First-principles data

Task: estimate the vdW-DF-cx result for willemite-II Si3N4.
Answer: computed bandgap energy 3.90 eV
As measured, Si3N4 (amorphous) has a band gap of 5.0 eV (approximate value).

Q: What does HSE06@PBE give for AlInO3 (R3c, no. 161) (under biaxial strain of +1.6% in the (0001) plane)?
A: The computed bandgap energy is 3.85 eV.

Q: What does DFT-PBEsol give for ZrAlCSi (R3m)?
A: The computed bandgap energy is 0.00 eV.

Q: What does WC give for hexagonal CdTe (pressurized to 0.5 GPa)?
A: The computed bandgap energy is 0.79 eV.
Experimentally, CdTe (P63mc) has a band gap of 1.47 eV (film, UV-Vis absorption).

Task: estimate the DFT-r2SCAN result for W2MoN3 (Amm2, no. 38).
Answer: computed bandgap energy 0.00 eV

Q: What does HSE06@PBE give for Al2SiO5 (Pnnm, no. 58) (+4.5% [001] uniaxial strain)?
A: The computed bandgap energy is 6.52 eV.
Experiment gives unstrained Al2SiO5 (andalusite, Pnnm) a band gap of 9.2 eV (300 K, normal-incidence specular reflectance).

Q: What does GFN1-xTB (tight binding) give for ZrSi5N8 (I-4)?
A: The computed bandgap energy is 1.84 eV.

Task: estimate the DFT-r2SCAN result for Cd2SeTe (P-3m1).
Answer: computed bandgap energy 0.00 eV